Simulation summary

CsCl-type AgMg, at 10 GPa by r²SCAN -> phonon-limited resistivity at 300 K 3 μΩ cm; vs experiment: AgMg (Pm-3m) at ambient pressure: resistivity 4.873 μΩ cm
CMoN₂Nb₂ (P6̄m2, no. 187) by r²SCAN -> phonon-limited resistivity at 300 K 39 μΩ cm
CMo₂N₂Ta (P3m1, no. 156) by r²SCAN -> phonon-limited resistivity at 300 K 34 μΩ cm
Os (P63/mmc), -1.6% biaxial strain in the (0001) plane by PBEsol -> phonon-limited resistivity at 300 K 6 μΩ cm; vs experiment: unstrained Os (hexagonal, P63/mmc): resistivity 9.5 μΩ cm (298 K)
D022 Al₃Ti, +0.75% biaxial strain in the (001) plane by PBEsol -> phonon-limited resistivity at 300 K 11 μΩ cm; vs experiment: Al3Ti (I4/mmm): resistivity 20 μΩ cm (film, approximate value)
C15 Mo₂Zr by r²SCAN -> phonon-limited resistivity at 300 K 13 μΩ cm
tetragonal H₂Ti by r²SCAN -> phonon-limited resistivity at 300 K 21 μΩ cm; vs experiment: H2Ti (Fm-3m): resistivity 71 μΩ cm (polycrystal, 298 K, AC impedance at 10 Hz)
CNNbV (R3m, no. 160) by PBEsol -> phonon-limited resistivity at 300 K 52 μΩ cm
hcp Zn (P6₃/mmc, no. 194) by PBEsol -> phonon-limited resistivity at 300 K 5 μΩ cm; vs experiment: resistivity 5.99 μΩ cm (293 K)
anti-NiAs-type NNb by PBEsol -> phonon-limited resistivity at 300 K 15 μΩ cm; vs experiment: NNb (cubic, Fm-3m): resistivity 58 μΩ cm
fcc Al, +2% uniaxial strain along [001] by PBEsol -> phonon-limited resistivity at 300 K 2 μΩ cm; vs experiment: unstrained Al (fcc, Fm-3m): resistivity 2.7 μΩ cm (298 K)
AlB2-type B₂Y, -1% uniaxial strain along [11-20] by r²SCAN -> phonon-limited resistivity at 300 K 14 μΩ cm; vs experiment: unstrained B2Y (P6/mmm): resistivity 39 μΩ cm (300 K)